Computed values

[PBE] orthorhombic titanium tantalum cobalt silicide (TiTaCo2Si2) [No. 31]: D(E) averaged from about 0.4 eV below to about 0.4 eV above E_F = 0.639 states/eV per atom
[PBEsol] trigonal SnSi2Ge3 [No. 156], gallium substituting for silicon (site 2 of 2), 1 in 8: D(E) averaged from about 0.4 eV below to about 0.4 eV above E_F = 0.118 states/eV per atom
[optB86b-vdW] orthorhombic tricobalt boride [No. 62]: D(E) averaged from about 0.4 eV below to about 0.4 eV above E_F = 1.088 states/eV per atom, electron spin polarization in an energy window around E_F = -53.07 %, maximum local spin moment = 1.146 μ_B [measured: ordered moment 1.116 μB (for Co, saturation magnetization)]
[PBEsol] Ag3O4 [P21/c], neutral Ag vacancy (site 2 of 2), 28-atom cell: D(E) averaged from about 0.4 eV below to about 0.4 eV above E_F = 0.334 states/eV per atom
[LAK] monoclinic zirconium trialuminide [No. 12]: D(E) averaged from about 0.4 eV below to about 0.4 eV above E_F = 0.236 states/eV per atom
[revTPSS] A15 Zr3Sn [Pm-3n]: D(E) averaged from about 0.4 eV below to about 0.4 eV above E_F = 1.293 states/eV per atom
[PBEsol] YRu2Si2 [I4/mmm], Hf substituting for Y, 1 in 5: D(E) averaged from about 0.4 eV below to about 0.4 eV above E_F = 0.469 states/eV per atom
[PBEsol+U] L12 Ir3V, neutral interstitial oxygen, 32-atom cell: D(E) averaged from about 0.4 eV below to about 0.4 eV above E_F = 0.587 states/eV per atom
[PBEsol] monoclinic Ti3CN2 [No. 12]: D(E) averaged from about 0.4 eV below to about 0.4 eV above E_F = 0.341 states/eV per atom
[r2SCAN+D3(BJ)] orthorhombic copper monotelluride, bismuth substituting for tellurium, 25% Bi: D(E) averaged from about 0.4 eV below to about 0.4 eV above E_F = 0.340 states/eV per atom
[PBEsol] HfTi4VN6 [P3m1]: D(E) averaged from about 0.4 eV below to about 0.4 eV above E_F = 0.476 states/eV per atom
[revPBE] L12 CuAu3: D(E) averaged from about 0.4 eV below to about 0.4 eV above E_F = 0.287 states/eV per atom
[vdW-DF] monoclinic platinum palladium nickel germanide (PtPd2NiGe4) [No. 6], arsenic substituting for germanium (next to 2 Ni, 3 Pd and 1 Pt), 25% As: D(E) averaged from about 0.4 eV below to about 0.4 eV above E_F = 0.383 states/eV per atom
[optB88-vdW] trigonal ordered Hf0.2Ti0.8Se2 [No. 164], neutral vacancy on the selenium sublattice (site 4 of 5), 45-atom cell: D(E) averaged from about 0.4 eV below to about 0.4 eV above E_F = 0.369 states/eV per atom
[PBE] orthorhombic WSiGe [No. 59], arsenic substituting for germanium, 1 in 8: D(E) averaged from about 0.4 eV below to about 0.4 eV above E_F = 0.242 states/eV per atom
[PBEsol] Cd3Ag5Zn8 [Pm-3m]: D(E) averaged from about 0.4 eV below to about 0.4 eV above E_F = 0.232 states/eV per atom
[optB88-vdW] Mo2VReS8 [Pmm2], neutral Mo vacancy (site 2 of 2), 24-atom cell (remark: doubtful): D(E) averaged from about 0.4 eV below to about 0.4 eV above E_F = 0.454 states/eV per atom
[WC] trigonal ordered Ti0.5Hf0.5Se2 [No. 164]: D(E) averaged from about 0.4 eV below to about 0.4 eV above E_F = 0.232 states/eV per atom
[PBEsol] monoclinic TiZrNbHfO8 [No. 6] (remark: doubtful): D(E) averaged from about 0.4 eV below to about 0.4 eV above E_F = 0.274 states/eV per atom, electron spin polarization in an energy window around E_F = 70.93 %
[optB88-vdW] hexagonal niobium tungsten selenide (NbWSe4) [No. 187], antimony substituting for tungsten, 1 in 4 (remark: doubtful: the cells may differ in a second way, such as a distortion that only some of them made, so their differences needn't come from the stated change): D(E) averaged from about 0.4 eV below to about 0.4 eV above E_F = 0.511 states/eV per atom
[r²SCAN] cubic cesium copper fluoride (Cs2CuF6) [No. 225] (remark: doubtful): D(E) averaged from about 0.4 eV below to about 0.4 eV above E_F = 0.311 states/eV per atom, electron spin polarization in an energy window around E_F = 99.05 %
[r²SCAN] trigonal tin germanide (SnGe5) [No. 156], neutral vacancy on the tin sublattice, 24-atom cell: D(E) averaged from about 0.4 eV below to about 0.4 eV above E_F = 0.218 states/eV per atom
[RPBE] orthorhombic Ta2CN [No. 51], oxygen substituting for nitrogen, 1 in 8: D(E) averaged from about 0.4 eV below to about 0.4 eV above E_F = 0.418 states/eV per atom
[PBE+D3(BJ)] monoclinic hafnium vanadium sulfide (HfVS4) [No. 13]: D(E) averaged from about 0.4 eV below to about 0.4 eV above E_F = 0.460 states/eV per atom, electron spin polarization in an energy window around E_F = 70.09 %, maximum local spin moment = 1.010 μ_B
[PBE+D3] trigonal ordered GaP0.5Sb0.5 [No. 156], tellurium substituting for antimony, 1 in 9 (remark: doubtful): D(E) averaged from about 0.4 eV below to about 0.4 eV above E_F = 0.122 states/eV per atom
[PBEsol] orthorhombic ordered PdSi0.5Ge0.5 [No. 26]: D(E) averaged from about 0.4 eV below to about 0.4 eV above E_F = 0.268 states/eV per atom, alloy formation enthalpy from the Pnma parent compounds PdSi and PdGe = 13.18 meV/atom
[revPBE+D3(BJ)] rhombohedral Ga2SbBi [No. 160], neutral vacancy on the bismuth sublattice, 28-atom cell: D(E) averaged from about 0.4 eV below to about 0.4 eV above E_F = 0.224 states/eV per atom
[PBEsol] hcp Au [P63/mmc], neutral B interstitial, 36-atom cell: D(E) averaged from about 0.4 eV below to about 0.4 eV above E_F = 0.261 states/eV per atom
[PBE] trigonal W3Hf3C5N [No. 157]: D(E) averaged from about 0.4 eV below to about 0.4 eV above E_F = 0.485 states/eV per atom
[PBE] hexagonal Re-Fe compound ReFe3 [No. 194], chromium substituting for rhenium, 1 in 6 (remark: doubtful: the average over energy may be far from the value at the Fermi level itself, and can even change the other way): D(E) averaged from about 0.4 eV below to about 0.4 eV above E_F = 1.089 states/eV per atom
[WC] B2 InY: D(E) averaged from about 0.4 eV below to about 0.4 eV above E_F = 0.630 states/eV per atom
[PBEsol] tetragonal Fe-Co-Pt compound Fe3Co5Pt2 [No. 123], gallium substituting for iron (site 1 of 2), 16.7% Ga: D(E) averaged from about 0.4 eV below to about 0.4 eV above E_F = 0.917 states/eV per atom, electron spin polarization in an energy window around E_F = -54.98 %, net spin magnetisation per cell = 31.85 μ_B, maximum local spin moment = 2.750 μ_B